Computed values

cubic SrTiO3 in Pm-3m, started as Pmmm
functional: MACE-MPA-0 (machine-learned potential)
formation energy per atom: -3.30 eV per atom
experimental value: formation enthalpy -397 kcal/mol (perovskite, 298 K)

ordered Hf0.75Zr0.25O2 in P-4m2
functional: revPBE
remark: doubtful: it includes the strain energy of another functional's geometry
formation energy per atom: -3.21 eV per atom

BaO9Ru3Sr2 in Cmmm
functional: TPSS
total magnetic moment per atom: 0.40 μ_B/atom

Ba3SrHf2O8 in Amm2
functional: GGA-PBE
remark: doubtful
me*: 0.51 mₑ

Bi2FeO6Ru in R3
functional: GGA-PBE
remark: doubtful: it includes the strain energy of another functional's geometry
formation energy per atom: -1.03 eV per atom

B2NP in C2/m
functional: rev-vdW-DF2
me*: 0.24 mₑ

Hf2NbO8Zr in Amm2
functional: SevenNet-l3i5 (machine-learned potential)
remark: without LO-TO splitting
highest-frequency Γ mode without LO–TO splitting: 661 1/cm

Ba2O6SnTi in P4mm, ε_[110] = -1.5%, uniaxial
functional: GGA-PBEsol
theoretical lowest direct band-gap energy E_dir: 3.088 eV

PAsO4 in Pnma, -3% biaxial strain in the (100) plane
functional: PET-MAD-S 1.6+D3(BJ) (machine-learned potential)
mean atomic volume: 12.1 Å³ per atom
experimental value: unstrained PAsO4 (Pnma): volume 12.71 Å³/atom (diffraction)

AlAuC2O6 in R-3
functional: BLYP
formation energy per atom: -1.50 eV per atom

MgO2Sn in Imma
functional: rev-vdW-DF2
mean atomic volume: 16.9 Å³ per atom

Li2NbO6Ta in R-3, +2.4% (0001) biaxial strain
functional: GGA-PBEsol
theoretical band gap: 2.75 eV